Computed values

Compound	Space group	System	Functional	Remark	Mean atomic volume [Å3/atom]	observed
half-Heusler HfPtGe	-	-	optB88-vdW	-	20	-
rock-salt magnesium selenide	Fm-3m, No. 225	uniaxial [001] strain of +2.4%	r2SCAN+D3(BJ)	-	20	-
HfZr2B2	C2/m, No. 12	-	r2SCAN	-	17	-
ordered KI0.25Cl0.25Br0.5	I-4, No. 82	-	HSE06	-	52	-
LuBiO4	C2/c, No. 15	-	r2SCAN+D3(BJ)-ATM	-	13	-
NbTe2Br2	P-1	+4.5% biaxial strain in the (001) plane	rVV10	-	32	-
TlCdInI6	P312, No. 149	-	LDA	doubtful: it relaxed to a cell whose proportions differ from the given one's by over 8%	37	-
Si3N	P6_322, No. 182	-	TM	-	12	-
ordered Nb2Ge0.5Si0.5N	P-6m2, No. 187	-	PBEsol	-	14	-
ordered Cs0.5Rb0.5PF4	C2, No. 5	-	r2SCAN	-	20	-
bismuth oxyselenide	I4/mmm, No. 139	-	LDA	-	18	volume = 18.49 Å³/atom (diffraction)
NbAl2	P6/mmm, No. 191	-	SevenNet-0 (machine-learned potential)	doubtful: it relaxed to a cell whose proportions differ from the given one's by over 8%	17	-
chalcostibite copper antimony disulfide	-	uniaxial [100] strain of +2.4%	PBEsol	-	20	unstrained CuSbS2 (Pnma): volume = 20.70 Å³/atom (diffraction)
LaAuZn2Ge	Imm2, No. 44	-	r2SCAN	-	20	-
Al5P3As2	Cm	at 2 GPa	PBEsol	-	21	-
CuIn2BiSe2	I-4m2, No. 119	-	HISS	-	29	-